N12 predicts that PdZn5 (Cmmm, No. 65) has a density of states within about 0.2 eV of the Fermi level of 0.244 states/eV per atom. DFT-HSE06 predicts that an iron-for-rhodium substitution (Fe_Rh) (13-fold site) in Mg5PRh6 (C2/m, No. 12) (substitution level 1/12) has a density of states within about 0.4 eV of the Fermi level of 0.223 states/eV per atom, a spin polarisation near the Fermi level of -12.73 %, a net spin moment of the cell of 3.475 μB and a largest spin moment on one atom of 3.329 μB. DFT-PBEsol predicts that the CN2Nb3(10-10) surface (P-62m, No. 189) (t_film = 4.4 Å) has a density of states within about 0.2 eV of the Fermi level of 0.784 states/eV per atom. BEEF-vdW predicts that a neutral sulfur-on-selenium antisite (S_Se) (site 3 of 3) in ordered InTe0.375Se0.375S0.25 (Pm, No. 6) (32 atoms per supercell, pure elements as reference) (remark: doubtful: it includes the strain energy of another functional's geometry) has a formation energy of -0.2 eV. vdW-DF2 gives NiO (Fm-3m) (remark: not the ground state) a density of states within about 0.4 eV of the Fermi level of 0.465 states/eV per atom and a largest spin moment on one atom of 1.484 μB. Measurements on NiO (Fm-3m) find an ordered moment of 1.94 μB (for Ni, at 2 K, by neutron diffraction, on a powder). PBEsol0 gives Sn2Ge3STe4 (Cm) an onset of strong absorption (10 per μm) of 1.820 eV, a reflectance at 589 nm of 53.76 %, a refractive index at 589 nm of 6.078, an extinction coefficient at 589 nm of 1.573, a refractive index at 193 nm of 1.206 and an extinction coefficient at 193 nm of 2.081. DFT-r2SCAN gives PdPt (P-6m2, No. 187) a density of states within about 0.4 eV of the Fermi level of 1.652 states/eV per atom. AM05 gives a neutral cadmium-on-tin antisite (Cd_Sn) in CdPb3S6Sn2 (P-1, No. 2) (36 atoms per supercell, pure elements as reference) (remark: doubtful: it includes the strain energy of another functional's geometry) a formation energy of -0.1 eV.